Computed values

We ran r2SCAN on InPS3Se (space group P1) (remark: doubtful) and found that its effective mass of electrons is 1.10 m_0.
When PbGe7SeTe7 (space group Cm) is calculated with PBEsol (remark: doubtful: the gap is so narrow that the bands may be inverted), the effective mass of electrons is 0.36 m_0.
When calcium metaniobate (space group C2/m) is calculated with r2SCAN, the effective mass of electrons is 1.22 m_0.
When C2H10N2O5 (space group P2_12_12) is calculated with r²SCAN+D3(BJ), the effective mass of electrons is 1.79 m_0.
We ran TASK on CsRb2BiO4 (space group I-42m) and found that its effective mass of electrons is 1.20 m_0.
We ran r²SCAN+rVV10 on C14H14NiO16 (space group P-1) and found that its effective mass of electrons is 2.42 m_0.
We ran LDA on LuSeCl (space group Pmmn) (remark: doubtful) and found that its effective mass of electrons is 0.48 m_0.
We ran LAK on SrCaS2O8 (space group R-3) (+1.6% uniaxial strain along [0001]) and found that its effective mass of electrons is 0.48 m_0.
We ran PBEsol on V4Co5Sb5 (space group I-4) and found that its effective mass of electrons is 1.07 m_0.
We ran r²SCAN+SOC on hexagonal La2O3 (space group P-3m1) (+3% shear strain between [1-100] and [0001]) (remark: doubtful) and found that its effective mass of electrons is 1.33 m_0.
We ran BLYP on iron tetraphosphide (space group C222_1) and found that its effective mass of electrons is 0.59 m_0.
When wurtzite indium phosphide (applied [0001]–[1-100] shear of +0.75%) is calculated with r2SCAN, the effective mass of electrons is 0.08 m_0. In experiments on InP (P63mc), the electron mass is 0.078 m_e (nanostructure, along c, magneto-photoluminescence up to 29 T).
We ran HSE06 on barium fluoride (space group P6_3/mmc) and found that its effective mass of electrons is 0.59 m_0.
When ZnMn2TiO6 (space group R3) (biaxially strained by +1.5% in the (0001) plane) is calculated with r²SCAN+rVV10 (remark: doubtful), the effective mass of electrons is 2.34 m_0.
When LaClAt2 (space group R3m) ((0001)-plane biaxial strain: +3%, cell clamped out of plane) is calculated with N12-SX, the effective mass of electrons is 0.81 m_0.
When Rb2AuRhF6 (space group Fm-3m) is calculated with HSE06, the effective mass of electrons is 0.64 m_0.
We ran HSE06 on strontium indate (space group Ama2) and found that its effective mass of electrons is 0.35 m_0.
When antimony trioxide (space group P6_3mc) (under 12 GPa pressure) is calculated with MS-B86bl, the effective mass of electrons is 0.29 m_0.
When In5Al2Sb7 (space group I-4m2) is calculated with r2SCAN, the effective mass of electrons is 0.03 m_0.
We ran HSE06 on LiIn2Se3I (space group Cm) and found that its effective mass of electrons is 0.24 m_0.
We ran HSE06 on Ge2H7NS (space group Cc) and found that its effective mass of electrons is 0.59 m_0.
When Pb2ZnGe2O7 (space group P-42_1m) is calculated with r2SCAN, the effective mass of electrons is 0.40 m_0.
We ran r²SCAN+rVV10 on Ge3AsO4F3 (space group R3) and found that its effective mass of electrons is 1.17 m_0.
When K2TaNbO6 (space group Cm) is calculated with PBEsol, the effective mass of electrons is 0.50 m_0.
We ran HSE06+D3(BJ) on C2CdN2Se2 (space group P21/c) and found that its effective mass of electrons is 0.88 m_0.
We ran r2SCAN on AgCdAlTe3 (space group Cm) and found that its effective mass of electrons is 0.13 m_0.
When Li5NBr2 (space group Immm) is calculated with TASK (remark: doubtful), the effective mass of electrons is 0.50 m_0.
When LiCuSO4 (space group I-4) is calculated with r2SCAN, the effective mass of electrons is 0.55 m_0.
When Na2InGaS4 (space group Amm2) is calculated with LAK, the effective mass of electrons is 0.26 m_0.
We ran HSE06 on Ca3Al3Si2NbO14 (space group P321) (remark: doubtful) and found that its effective mass of electrons is 2.72 m_0.
When CH2ClI (space group Pna21) is calculated with rVV10, the effective mass of electrons is 1.21 m_0.
When Sr2MgH6 (space group P-3m1) is calculated with HSE06 (remark: doubtful), the effective mass of electrons is 0.39 m_0.